Simulation summary

Compound	Symmetry	System	Method	Result	measured
CrFeAgF₇	Cmc2₁	-	r2SCAN+rVV10	enthalpy of formation -2.5 eV/atom	-
3R-silver indium oxide	-	ion: Ag, by: vacancy, directions: 1	r2SCAN (on a learned potential's structures, which DFT didn't relax again where its forces were small, with any size correction from that potential's own relaxations)	migration barrier for vacancy-mediated Ag diffusion 0.46 eV	-
MnI2	Pnnm	-	PBE, unrelaxed	mean altermagnetic band splitting calculated with PBE 0.059 eV; PBE maximum altermagnetic splitting ΔE_max 0.30 eV; maximum site-resolved magnetic moment calculated with PBE 4.38 μB	-
PdI₂Br	C2/m	-	r2SCAN+rVV10	average volume per atom 30 Å³/atom	-
cubic rubidium germanium triiodide	-	-	r2SCAN+rVV10	average volume per atom 40 Å³/atom	volume 43.07 Å³/atom (diffraction)
Cu₃TlSe₂	P3̄m1	-	HSE06 hybrid DFT	calculated direct band gap 1.73 eV	-
Mn₃O₅	C2/c	-	r2SCAN+U+rVV10	maximum on-site magnetic moment 3.32 μB; Js 1.58 T; abs(P(EF)) 100 %; energy of the lowest non-ferromagnetic order relative to the ferromagnetic state 27 meV per magnetic atom	-
AgPS₃	C2/m	-	r2SCAN+rVV10	average volume per atom 21 Å³/atom	volume 21.13 Å³/atom (diffraction)